Compound, Space group, System, experiment, Theory, Remark, Heat of formation [eV/atom]
K2Fe4GeO9, C2, -, -, PBE+U, -, -1.81
NaLaHfNbO6, F-43m, -, -, r2SCAN, -, -3.23
Pt3Fe3Co2, P-4m2, -, -, r2SCAN, doubtful: it includes the strain energy of another functional's geometry, -0.17
AuCuSn2, Pmma, -, -, PBE, -, -0.06
TaMo6, Fmmm, -, -, PET-MAD-S 1.6 (machine-learned potential), -, -0.03
Na2PbCuBr6, Fm-3m, -, -, r2SCAN, -, -1.09
In5Al2GaSe8, C2, -, -, PBEsol, -, -0.52
CdGe2SnO5, P3m1, -, -, SevenNet-0 (machine-learned potential), doubtful: it includes the strain energy of another functional's geometry, -0.99
GeSiCSn, Pmm2, -, -, PBEsol, doubtful: it includes the strain energy of another functional's geometry, 0.42
CrNbC, P2/m, -, -, LDA, -, -0.29
LiGaSe2, Ibam, -, -, PBE, -, -0.84
TmCoZn2As3, Pnma, -, -, PBE, -, -0.38
Lu2Fe17C3, R-3m, -, -, PBE, -, -0.09
TiWO5, I4mm, -, -, PBE, -, -2.42
ScPb2TaO6, Amm2, -, -, TPSS, -, -2.42
Cr2MnF12, I-42d, -, -, PBE+U, -, -2.47
rutile-type PdF2, P42/mnm, -, "formation enthalpy -495 kJ/mol, or -1.71 eV per atom (at 298 K, by solution calorimetry)", PBEsol, -, -1.04
In4Ga3As7, R3m, R3m order with 29% unlike pairs, -, PBE, -, -0.26
GaAlSeS, P3m1, -, -, PBEsol, doubtful: it includes the strain energy of another functional's geometry, -0.68
SnPtS4, P-3m1, -, -, WC, doubtful: it includes the strain energy of another functional's geometry, -0.42
SnPb4STe4, R3m, -, -, rev-vdW-DF2, -, -0.42
MgGeN2, P3m1, -, -, RPBE, -, -0.23
CsRbAu2O4, Amm2, -, -, PBEsol, doubtful, -0.87
ordered CdS0.5Se0.5, P3m1, -, -, r2SCAN, -, -0.78
ordered Sn0.75Si0.25O2, Immm, -, -, revPBE, -, -1.51
ordered MgS0.4Se0.6, I-4m2, -, -, PBE, -, -1.32
TaSi3C2Ge2, Cmm2, -, -, r2SCAN, -, 0.30
SrSnTe3, P63/mmc, -, -, PBE+D3(BJ), -, -0.50
Ni2Pd2GeSi3, Pm, -, -, PBEsol, -, -0.54
GeSb2Te4, I-4m2, -, "GeSb2Te4 (layered tetradymite-like, R-3m): formation enthalpy -79.14 kJ/mol (298 K, silver-saturated, extrapolated from 455-505 K, EMF of galvanic cells)", PBEsol, -, -0.01
WMoP3N, Cm, -, -, WC, doubtful: it includes the strain energy of another functional's geometry, -0.35
SnCuO2, P4mm, -, -, LDA, doubtful: it includes the strain energy of another functional's geometry, -1.01